{"compound": "AlBaSiH", "space_group": "P3m1", "system": "-1% equibiaxial strain in (0001)", "method": "HSE06@PBE", "calculated energy band gap [eV]": 1.2}
{"compound": "BiMnNa", "space_group": "P4/nmm", "system": "+0.75% equibiaxial strain in (110)", "method": "PBE", "net spin moment [μB per atom]": 0.0}
{"compound": "TlLiF₄", "space_group": "R3̄m", "method": "PBE", "electron effective mass [m_0]": 0.64}
{"compound": "ordered Ga₀.₂₅Al₀.₇₅N", "space_group": "P4̄3m", "experimental value": "Ga0.25Al0.75N (alloy, P63mc): band gap 5.2 eV (film, doped, 295 K, photoluminescence)", "method": "GW (G0W0@PBE)", "calculated energy band gap [eV]": 4.8}
{"compound": "ordered Sn₀.₁Si₀.₄Ge₀.₅", "space_group": "Cm", "system": "uniaxial strain ε = -3% along [001]", "method": "PBEsol", "average volume per atom [Å3/atom]": 22}
{"compound": "PbKAs", "space_group": "P6₃/mmc", "method": "MACE-MPA-0 (machine-learned potential)", "average volume per atom [Å3/atom]": 36}
{"compound": "ordered AlP₀.₆As₀.₄", "space_group": "R3m", "method": "HSEsol", "calculated energy band gap [eV]": 2.0}
{"compound": "Cd₃PbSe₄", "space_group": "Cm", "system": "+2.4% equibiaxial strain in (100)", "method": "PET-OMat-S+D3(BJ) (machine-learned potential)", "energy relative to the unstrained structure [meV atom⁻¹]": 5.864, "direction-averaged in-plane stress σip (positive for tension) [GPa]": 1.283}
{"compound": "ordered Mg₀.₅Zn₀.₅O", "space_group": "P3m1", "method": "LDA", "a-axis lattice constant [Å]": 3.230, "c-axis lattice parameter [Å]": 20.30, "D_calc [g cm⁻³]": 4.406, "mean nearest-neighbour distance [Å]": 1.951}
{"compound": "ordered Hg₀.₅Zn₀.₅Te", "space_group": "P4̄m2", "method": "PET-OMat-S (machine-learned potential)", "average volume per atom [Å3/atom]": 33}
{"compound": "ordered GaP₀.₅As₀.₅", "space_group": "P3m1", "method": "PET-OMAD-S (machine-learned potential)", "average volume per atom [Å3/atom]": 21}
{"compound": "ZrSSe", "system": "nanosheet", "method": "LAK", "ionization potential (IP) [eV]": 6.2}
{"compound": "CoCuIn3", "space_group": "P3m1", "method": "SCAN", "electronic DOS in a window of about ±0.2 eV centered on the Fermi energy [states/eV per atom]": 0.372}
{"compound": "ordered KCl₀.₇₅Br₀.₂₅", "space_group": "R3̄m", "system": "+1% equibiaxial strain in (0001)", "method": "PET-MAD-S 1.6 (machine-learned potential)", "average volume per atom [Å3/atom]": 33}
{"compound": "Ti₄S₂Se₃Te₃", "space_group": "P3m1", "system": "constrained to the Mo₄S₂Se₃Te₃ lattice", "method": "r2SCAN+rVV10", "electronic DOS in a window of about ±0.4 eV centered on the Fermi energy [states/eV per atom]": 0.660}
{"compound": "LaBa₂SbO₆", "space_group": "R3̄", "system": "+2% equibiaxial strain in (0001)", "method": "PBE0@PBE", "calculated energy band gap [eV]": 6.1}
{"compound": "CdZnSeTe", "space_group": "P3m1", "system": "+2% biaxial strain parallel to (112̄0), zero out-of-plane strain", "method": "PBEsol", "direction-averaged in-plane stress σip (positive for tension) [GPa]": 2.133}
{"compound": "scandium orthoaluminate (ScAlO₃)", "space_group": "R3c", "method": "PBE", "calculated energy band gap [eV]": 4.7}
{"compound": "W₃TaS₆Te₂", "space_group": "P6̄m2", "method": "PBE+D3(BJ)", "average volume per atom [Å3/atom]": 19}
{"compound": "PdRuGe₂", "space_group": "P2₁", "system": "+2.4% equibiaxial strain in (001)", "method": "MACE-MPA-0 (machine-learned potential)", "average volume per atom [Å3/atom]": 15}
{"compound": "ordered Hf₀.₅Ti₀.₅I₄", "space_group": "P2", "method": "PBE+D3(BJ)", "directionally averaged hole effective mass (harmonic mean) [m_0]": 0.568}
{"compound": "Zr₃Te₂S", "space_group": "R32", "system": "-0.8% equibiaxial strain in (0001)", "method": "BLYP", "lowest optical phonon frequency at Γ (imaginary shown as negative) [cm⁻¹]": 105.9}
{"compound": "Sr2TiNbO6", "space_group": "P4/mmm", "method": "PBEsol", "enthalpy of formation [eV atom⁻¹]": -3.1}
{"compound": "MoHfCN", "space_group": "P3m1", "method": "MACE-MPA-0 (machine-learned potential)", "enthalpy of formation [eV atom⁻¹]": -0.6}